First-principles data

Ba2BiSb2 (001) surface (space group Immm), thickness t = 15.0 Å
functional: MACE-MPA-0 (machine-learned potential)
surface energy: 0.52 J/m2

Sr2ZrTiO6 (space group I4/m)
functional: GGA-PBEsol
calculated energy band gap: 2.79 eV

Ta3MoS6 (space group R3), W_Ta center (site 1 of 3), x_W = 8.33%
functional: SCAN
electronic density of states near the Fermi level (within about 0.4 eV): 0.497 states/eV per atom

CuI (space group P3m1)
functional: PET-MAD-S 1.6+D3(BJ) (machine-learned potential)
volume per atom: 25.9 Å³/atom
observed: CuI (F-43m): volume = 29.08 Å³/atom (diffraction)

rock-salt SrTe (001) surface, thickness t = 13.4 Å
functional: SCAN
CBM depth below vacuum: 2.46 eV
observed: SrTe (Fm-3m): electron affinity = 2.4 eV (temperature dependence of conductivity and thermionic emission)

GaNbO4 (100) surface (space group I-4m2), thickness t = 5.7 Å
functional: BLYP
calculated energy band gap: 1.87 eV

rock-salt InN (001) surface, thickness t = 11.6 Å
functional: rev-vdW-DF2
remark: doubtful
work function Φ: 4.49 eV

CoAl6 (space group I4/mmm), Cu_Co center, 1 out of 5
functional: GGA-PBEsol
lattice constant a: 2.797 angstrom
unit-cell parameter c: 26.61 angstrom
average distance from the impurity site to the 8 nearest atoms: 2.510 angstrom
atomic volume change ΔΩ/Ω0: 0.692 %

Zr2CN (space group Pmmm), S_N center, +3% equibiaxial strain in (100) ∥ cubic {110}, replacing 1 in every 8
functional: LDA
remark: doubtful: it includes the strain energy of another functional's geometry
energy of substitution: 1.21 eV

BiSb3S2Te4 (space group Cm)
functional: GGA-PBE
calculated energy band gap: 0.35 eV

TiPtGe (space group R3m), neutral O interstitial, under -0.5% of biaxial strain in the (111) plane, 24-atom cell, from the pure elements
functional: r²SCAN
defect formation energy: -0.26 eV

ScAl3N4 (space group Pm-3m)
functional: r²SCAN
highest Γ-point phonon frequency of the simulation cell: 725.8 cm^-1
mixing energy relative to ScN and AlN in the Fm-3m structure: 180.8 meV per atom

Ga2TeSe (space group P3m1)
functional: PBE+D3(BJ)
electron band mass: 0.08 mₑ

Fe2PtNi (space group Cmmm), neutral V_Fe center, 32-atom supercell, elemental reference states
functional: r²SCAN
defect formation energy: 1.74 eV

CdI2-type SnSe2, nanosheet, layer count 2
functional: PBE+D3(BJ)
calculated energy band gap: 0.66 eV
observed: bulk SnSe2 (P-3m1): band gap = 1.0 eV

KLaTi2O6 (space group I-42m)
functional: r²SCAN+rVV10
remark: doubtful
harmonic mean of the directional hole effective masses: 1.255 mₑ